* L12 Fe3Ga (space group Pm-3m, #221), without spin polarization: rSCAN volume per atom 11 Å³ per atom; vs lab value: Fe3Ga (Pm-3m): volume = 12.45 Å³/atom (diffraction)
* Hf4SnGeSi2O16 (space group P-4m2), +0.8% uniaxial strain along [001]: PBEsol volume per atom 12 Å³ per atom
* trigonal Ge2Sb2O5 (space group P-3m1, #164): LDA volume per atom 14 Å³ per atom
* B2 ZrRu (space group Pm-3m): r2SCAN volume per atom 17 Å³ per atom; vs lab value: volume = 17.21 Å³/atom (diffraction)
* tetragonal GeGa2Se2Te2 (space group I-4m2, #119): PBE volume per atom 26 Å³ per atom
* orthorhombic LaNiGeSi (space group Pnma, #62): PBE volume per atom 19 Å³ per atom
* rhombohedral ZnGeN2 (space group R-3m, #166): LDA volume per atom 9 Å³ per atom; vs lab value: ZnGeN2 (Pna21): volume = 11.40 Å³/atom (diffraction)
* ZnTe, P = 1 GPa: PET-OMat-S+D3(BJ) (machine-learned potential) volume per atom 28 Å³ per atom; vs lab value: ZnTe (F-43m) at ambient pressure: volume = 28.22 Å³/atom (diffraction)
* rhombohedral BiFeO3 (space group R3c, #161), under biaxial strain of -3% in the (0001) plane: PBE (remark: not the ground state) volume per atom 12 Å³ per atom; vs lab value: unstrained BiFeO3 (R3c): volume = 12.36 Å³/atom (296 K, diffraction)
* hexagonal InGa2N3 (space group P63mc, #186): SevenNet-l3i5+D3(BJ) (machine-learned potential) volume per atom 13 Å³ per atom
* orthorhombic KScTi2O6 (space group Amm2, #38): SevenNet-0 (machine-learned potential) volume per atom 12 Å³ per atom
* cubic TiO2 (space group Fd-3m, #227): CHGNet 0.3.0 (machine-learned potential) volume per atom 25 Å³ per atom; vs lab value: TiO2 (P42/mnm): volume = 10.38 Å³/atom (diffraction)
* Co2NiC (space group I-42m): PBE volume per atom 9 Å³ per atom
* rhombohedral Cs2PtCl3I3 (space group R3m, #160): PBEsol volume per atom 36 Å³ per atom
* rhombohedral CoMn (space group R-3m, #166): MEAM (force field) volume per atom 12 Å³ per atom
* ZrTiN2 (space group R-3m): LDA volume per atom 10 Å³ per atom
* trigonal Ge3Si3N8 (space group P3, #143), under biaxial strain of +1% in the (11-20) plane: PET-OMAD-S (machine-learned potential) volume per atom 12 Å³ per atom
* ScMoMnCo (space group P4mm): PET-OMat-S (machine-learned potential) volume per atom 14 Å³ per atom
* rhombohedral Rb4CrPtF12 (space group R-3m, #166): PBE volume per atom 19 Å³ per atom
* tetragonal TaMo2 (space group I4/mmm, #139): EAM (force field) volume per atom 16 Å³ per atom
* trigonal Ge7SiC8 (space group P3m1, #156), under biaxial strain of -0.8% in the (0001) plane: GFN1-xTB (tight binding) volume per atom 13 Å³ per atom
* monoclinic Sn3PbGe4Si4 (space group Cm, #8), +1% [010] uniaxial strain: PBEsol volume per atom 26 Å³ per atom
* MgZnO2 (space group R-3m), -2% uniaxial strain along [0001]: LDA volume per atom 9 Å³ per atom
* cubic In4As3P (space group P-43m, #215), under biaxial strain of +1.6% in the (001) plane: PBE volume per atom 29 Å³ per atom